CaMnSi (P4/nmm) was studied in PBEsol, where its DOS within ~0.2 eV of EF equals 0.731 states/eV per atom, its spin polarisation near the Fermi level equals -5.00 % and its maximum local spin moment equals 1.909 μB. When CaMnSi (P4/nmm) is measured, the ordered moment is 3.27 μB (powder, for Mn, neutron diffraction).
gray tin (Sn) was studied in PET-OMAD-S (machine-learned potential), where its bulk modulus B equals 42 GPa. Experimentally, it has a bulk modulus of 43 GPa (diamond cubic (alpha)).
Pb4Te3Se (Pmmm) was studied in SevenNet-0 (machine-learned potential), where its bulk modulus B equals 39 GPa.
Within PBEsol, As incorporated on the Si sublattice (As_Si) in Ta2Si (I4/mcm) (1 out of 8) is found to have a substitutional energy of 0.9 eV.
Cd substituting for In in InGaSe2 (P-3m1) (1 in 8) was studied in PBE+D3(BJ) (remark: doubtful: the moment doesn't fit the electron count, so bands are partly filled on this k-mesh), where its cell spin magnetic moment equals 0.554 μB and its maximum local spin moment equals 0.030 μB.
Al2SiO5 (Cmcm) was studied in PBEsol, where its lattice parameter a equals 3.552 angstrom, its lattice parameter b equals 9.206 angstrom, its unit-cell edge length c equals 9.089 angstrom, its density ρ equals 3.622 g/cc, its mean nearest-neighbor separation equals 1.782 angstrom and its Si–neighbour distance averaged over the 6 closest atoms equals 1.805 angstrom. In experiments on Al2SiO5 (γ), the density is 3.18 g/cm³.
Within r²SCAN+D4, zinc-blende CdO (remark: doubtful: it includes the strain energy of another functional's geometry) is found to have a heat of formation of -1.2 eV atom⁻¹. In experiments on CdO (monteponite, Fm-3m), the formation enthalpy is -61.7 kcal/mol (298 K).
Cl incorporated on the O sublattice (Cl_O) (site 1 of 3) in ScLuAl2O6 (P-3m1) (1 out of 18) was studied in PBEsol (remark: doubtful: it includes the strain energy of another functional's geometry), where its substitutional energy equals 5.5 eV.
A neutral Si vacancy (V_Si) (site 1 of 4) in ordered Hf0.5Ti0.5Si2 (Amm2) (calculated in a cell of 30 atoms) was studied in PBE, where its mean radial displacement of the defect's first coordination shell (positive outward) equals -0.043 angstrom and its maximum host-atom displacement equals 0.264 angstrom.
Within PBEsol, a neutral C vacancy (V_C) (next to 3 Nb and 3 Ta) in Ta2NbC3 (P-3m1) (calculated in a cell of 24 atoms) is found to have a mean radial displacement of the defect's first coordination shell (positive outward) of 0.039 angstrom and a maximum host-atom displacement of 0.043 angstrom.
an orthorhombic PbF2(0 1 0) slab (3.9 Å thick layer) was studied in HSE06@PBE, where its computed bandgap energy equals 6.0 eV. Experiment gives bulk PbF2 (phase not stated) a band gap of 5.8 eV (300 K).
Sb incorporated on the Sn sublattice (Sb_Sn) (next to 1 Ge and 3 Si) in ordered Sn0.5Ge0.125Si0.375 (Pm) (Sb doping level: 25%) was studied in PBE, where its lattice parameter a equals 7.745 angstrom, its lattice parameter b equals 4.299 angstrom, its unit-cell edge length c equals 7.423 angstrom, its average of the 4 shortest interatomic distances from the doping site equals 2.768 angstrom and its ΔV_atom/V_atom equals 1.824 %.